With GW (G0W0@PBE), we obtain for tetragonal KNbO3 (-2.25% uniaxial strain parallel to [110]) a calculated minimum vertical band gap of 3.704 eV.
In the lab, AlIn3P4 (alloy, P63mc) shows a band gap of 2.05 eV (nanostructure, 300 K, cathodoluminescence). Calculations on AlIn3P4 (P-43m) (using the AlIn3As4 cell parameters) with r2SCAN yield a calculated minimum vertical band gap of 0.786 eV.